Calculated properties

With BLYP, we obtain for hcp scandium [P6$_3$/mmc] a B$_0$ of 52 GPa. As measured, it has a bulk modulus of 57 GPa (293 K, adiabatic).
With revPBE+D3, we obtain for gadolinium orthoferrite perovskite a shear modulus of a randomly oriented polycrystal of 72.0 GPa, a Young's modulus (isotropic average) of 189 GPa, an isotropic Poisson's ratio of 0.314, an elastic constant C$_{11}$ of 261 GPa, an elastic constant C$_{12}$ of 136 GPa and an elastic constant C$_{13}$ of 129 GPa.
With G0W0@r2SCAN with spin-orbit coupling, we obtain for chalcopyrite manganese germanium diarsenide (on the r2SCAN structure) a computed electronic band gap of 1.5 eV.
Calculations on mullite-type BiMn$_2$O$_5$ with r2SCAN+D4 yield a V/N of 11 Å³/atom. In experiments on it, the volume is 11.59 Å³/atom (diffraction).
Calculations on EuB6 [Pm-3m] with LAK yield a B$_0$ of 155 GPa. Measurements on it find a bulk modulus of 141 GPa.
With DFT (r2SCAN), we obtain for CrCl$_3$ (chromium(III) chloride) [C2/m] a V/N of 24 Å³/atom. As measured, CrCl3 (P3212) has a volume of 22.60 Å³/atom (diffraction).
With PBE0, we obtain for ordered Ba$_{0.6}$Sr$_{0.4}$TiO$_3$ [C2/m] a V/N of 12 Å³/atom.
Calculations on LiFePO$_4$ (LFP) [Pnma] with BLYP (remark: in its own antiferromagnetic order) yield a total magnetic moment per atom of 0.0 μB/atom. When it is measured, the saturation moment per atom is 0.6286 μB (orthorhombic olivine, single crystal, in a saturating field, 5 K, pulsed-field magnetization).
Calculations on NdFeO3 [Pnma] with PBE0 (remark: 4f levels left out) yield a computed electronic band gap of 4.4 eV. Experiment gives it an optical gap of 2.06 eV (orthorhombic).
With BLYP, we obtain for monoclinic Cu2GeS3 [Cc] an elastic constant C$_{33}$ of 109 GPa, an elastic constant C$_{44}$ of 25.7 GPa and an elastic constant C$_{66}$ of 36.1 GPa.
Calculations on ScNi2 [Fd-3m] with r2SCAN0 yield a spin magnetic moment of Sc of 0.52 μ_B and a spin magnetic moment of Ni of 0.64 μ_B.
With hybrid DFT (HSE06), we obtain for α-MgH2 [P42/mnm] a computed smallest direct band-gap energy E$_g$,dir of 5.78 eV.